{"compound": "ordered Sn₀.₅Si₀.₅O₂", "space_group": "#216", "system": "at p = 2 GPa", "method": "DFT-PBEsol", "remark": "doubtful", "hole mass (harmonic mean over directions) [m_e]": 2.527}
{"compound": "zinc-blende ZnS", "space_group": "#216", "system": "[001], [110] shear strain component = +1.2%", "experiment": "unstrained ZnS (β, F-43m): static permittivity 8.3", "method": "DFT-PBEsol", "static dielectric constant": 9.0}
{"compound": "ordered CuGa₀.₅Al₀.₅Te₂", "space_group": "#82", "system": "+1.2% uniaxial strain parallel to [100]", "method": "MACE-MPA-0+D3(BJ) (machine-learned potential)", "energy relative to the unstrained cell [meV/atom]": 0.473, "uniaxial stress, positive in tension [GPa]": 0.469}
{"compound": "ordered GaSe₀.₈₇₅S₀.₁₂₅", "space_group": "#8", "system": "[100], [010] shear strain component = +1.5%", "method": "PET-OMat-S+D3(BJ) (machine-learned potential)", "energy relative to the unstrained cell [meV/atom]": 0.551, "shear stress [GPa]": 0.507}
{"compound": "NaGdO₂", "space_group": "#141", "system": "ε_biax = +2% in the (001) plane", "method": "PET-OMat-S (machine-learned potential)", "remark": "without LO-TO splitting", "highest zone-center phonon frequency [cm⁻¹]": 400}
{"compound": "rock-salt LaN", "space_group": "#225", "method": "DFT (LDA)", "shear modulus (Hill average) [GPa]": 75.80, "Young's modulus (Hill average) [GPa]": 191.9, "elastic constant C11 [GPa]": 240.5, "elastic constant C12 [GPa]": 84.79, "elastic constant C44 [GPa]": 74.46, "Poisson's ratio (Hill average)": 0.266}
{"compound": "VPt3", "space_group": "Pm-3m", "experiment": "saturation moment per atom 0.025 μB (4.2 K, high-field magnetization to 150 kOe)", "method": "DFT (LDA)", "net magnetic moment [μB per atom]": 0.31}
{"compound": "SrGaGeH", "space_group": "P3m1", "method": "DFT-PBEsol", "lowest optical phonon at the zone centre (negative if imaginary) [cm⁻¹]": 117.6}